Simulation summary

[LAK] PbSiGe₂ [R3m], on the lattice of SnSiGe2: theoretical bandgap energy = 0.00 eV
[r2SCAN] cubic perovskite AlLaO₃, +1.6% uniaxial strain along [111]: theoretical bandgap energy = 3.96 eV [expt.: unstrained AlLaO3 (R-3c): band gap = 5.6 eV (single crystal, optical measurement)]
[PBE] Ge2TiSnO6 [R3m]: theoretical bandgap energy = 1.45 eV
[GW (G0W0@PBE)] LaYO3 [P3m1]: theoretical bandgap energy = 5.46 eV
[mBJ] TaGaCaSrO₆ [I-4]: theoretical bandgap energy = 5.45 eV
[vdW-DF] Hf₂PbSnO₆ [Amm2]: theoretical bandgap energy = 2.50 eV
[WC] TaZrHf₂Se₈, nanosheet, +1% uniaxial strain in its plane, at right angles to a shortest lattice vector: theoretical bandgap energy = 0.00 eV
[PBE] Ge₂As₂Te₅ [P-3m1], -3% biaxial strain in the (0001) plane: theoretical bandgap energy = 0.00 eV
[PBE+SOC] MoSiC₂ [P-4m2]: theoretical bandgap energy = 0.00 eV
[r2SCAN] Ga₂TeSe [R3m], -3.6% biaxial strain in the (0001) plane, other dimensions held: theoretical bandgap energy = 0.97 eV [expt.: GaTe0.5Se0.5 (alloy, monoclinic, C2/m): band gap = 1.8 eV (nanostructure, photoluminescence)]
[LDA] ScTaO4 [Pnc2]: theoretical bandgap energy = 3.51 eV
[HSEsol] Sn₃As₄ [I-43d] (remark: doubtful: the step to a band edge, which was taken from another method's bands, may not hold here): theoretical bandgap energy = 0.49 eV
[PBEsol] SnCoCu₂S₄ [Fmm2], +3% uniaxial strain along [010]: theoretical bandgap energy = 0.00 eV
[r2SCAN0] MoW₃TeSe₇ [Pm], +3% biaxial strain in the (001) plane: theoretical bandgap energy = 0.00 eV
[HSE06@PBE] Re₂WS₃Se₃, nanosheet, -2% biaxial strain in its plane: theoretical bandgap energy = 0.64 eV
[LDA] CuPt-ordered Ga₂PAs: theoretical bandgap energy = 1.03 eV [expt.: GaP0.5As0.5 (alloy, F-43m): band gap = 2.05 eV]
[HSE06@PBE] HfZrO4 [I-4m2]: theoretical bandgap energy = 6.03 eV
[HSE06] ZrSiC₂ [P6₃mc], +3% biaxial strain in the (0001) plane: theoretical bandgap energy = 1.69 eV
[GFN1-xTB (tight binding)] W4Se7Te [Pm], +1.6% biaxial strain in the (001) plane, other dimensions held: theoretical bandgap energy = 1.04 eV
[LAK] HfTi3Si4 [P21/m], -2.25% uniaxial strain along [100]: theoretical bandgap energy = 0.00 eV
[PBE0@PBE] WK₂O₄ [C2/m]: theoretical bandgap energy = 6.99 eV
[PBEsol] GeSiO₄ [F-43m]: theoretical bandgap energy = 4.32 eV
[PBE0@PBE] Zr₂BiKO₆ [Pmm2]: theoretical bandgap energy = 5.51 eV
[PBE] Al₆P₅As [P3m1], at 2 GPa: theoretical bandgap energy = 1.23 eV